compound, symmetry, case, functional, remark, result, experiment
Mg2HgTe3 (magnesium mercury telluride), Cc, -, r2SCAN+rVV10, -, volume per atom 33.8 Å3/atom, -
Zn2GeS4, I-42m, (001) surface, r2SCAN meta-GGA, "on (001), next to S and Zn", r²SCAN barrier height E_b for dissociative chemisorption of gaseous H2 0.761 eV; r2SCAN saddle-point energy for H2 dissociation 0.76 eV; H2 dissociated-state energy with the fragments next to each other (r2SCAN meta-GGA) 0.50 eV, -
intermetallic Ca2Ga3 (010) surface, Cmcm, -, r2SCAN meta-GGA, -, work function φ 2.78 eV, -
cubic indium digermanate, -, -, "derived from HSE06, and from the study of doping limits (r2SCAN, against HSE06's band edges)", -, doping-limit window width 2.43 eV, -
intermetallic Sr2PdGa, Amm2, -, r2SCAN+rVV10, -, heat of formation -0.55 eV atom⁻¹, -
Bi3 O1 Te3, P6_3/m, -, HSE06 with spin-orbit coupling, -, calculated E_g 0.00 eV, -
Hf4CuSi4 (hafnium copper silicide), C2/m, -, r2SCAN meta-GGA, −2.95 eV on another face, E_ads(O) from r2SCAN -1.944 eV, -
K4Bi2O5, P-1, -, r2SCAN meta-GGA, -, theoretical density 4.79 g/cc; energy relative to the most stable decomposition products 3 meV/atom; energy of cohesion 3.52 eV atom⁻¹, -
ScPt2Si (scandium platinum silicide), Pnma, -, r2SCAN meta-GGA, -, elastic shear modulus 69 GPa; elastic modulus 183 GPa, -
intermetallic ScFe6Ga6, Immm, -, r2SCAN meta-GGA, -, volume per atom 13.8 Å3/atom, volume 13.99 Å³/atom (diffraction)
intermetallic MnIr2, Cm, -, r2SCAN meta-GGA, -, heat of formation -0.28 eV atom⁻¹, -
CsBiHgSe3 (cesium bismuth mercury selenide), Cmcm, -, G0W0 with spin-orbit coupling, -, calculated E_g 1.35 eV, -
intermetallic Sc5Al, Cmcm, -, r2SCAN meta-GGA, the magnetic order is undecided, maximum magnetic moment on an individual atom 0.44 Bohr magnetons; magnetization 0.23 T; spin polarization ratio at the Fermi energy (absolute value) 2 %; magnetic energy difference ΔE = E_other − E_FM (lowest-energy other order) 2 meV per magnetic atom, -
Ag2 S3 Se1 Sn1 Zn1, Cm, -, HSE06 hybrid DFT, -, calculated E_g 1.13 eV, -
ScSbS3, P21/m, (001) surface, r2SCAN+rVV10, -, IE (semilocal DFT) 5.71 eV; electron affinity at the semilocal level 4.82 eV, -
strontium zincate (012) surface, Pnma, -, r2SCAN+rVV10, -, surface energy γ 1.30 J/m^2, -